DFT-PBE predicts that zinc-blende cadmium monosulfide has a calculated minimum direct band gap of 1.037 eV. As measured, CdS (F-43m) has a band gap of 2.42 eV (sphalerite, 298 K).
DFT-PBE predicts that AlF3 (Pm-3m) has a calculated minimum direct band gap of 8.239 eV. As measured, AlF3 (R-3c) has a band gap of 11.0 eV (approximate value).
HSE06@PBE predicts that Al3 Ga1 P4 (No. 215) has a calculated minimum direct band gap of 2.356 eV.
PBE0 gives Ge1 N2 O1 Si1 (No. 8) ((001) biaxial strain, ε$_∥$ = -3.6%, ε$_⊥$ = 0) a calculated minimum direct band gap of 7.170 eV.
DFT-r2SCAN gives Cd1 O3 Sn2 (No. 12) (+2.4% strain along [010], no Poisson relaxation) a calculated minimum direct band gap of 1.965 eV.
DFT-PBEsol predicts that sodium fluoride (NaF) (No. 225) (using the AgF cell parameters) has a calculated minimum direct band gap of 5.429 eV. As measured, unstrained NaF (Fm-3m) has a band gap of 11.5 eV.
DFT-HSE06 gives Hf1 S4 Ti1 (No. 10) a calculated minimum direct band gap of 1.024 eV.
HSE06@PBE predicts that niobium(IV) chloride (NbCl$_4$) (No. 12) has a calculated minimum direct band gap of 1.948 eV.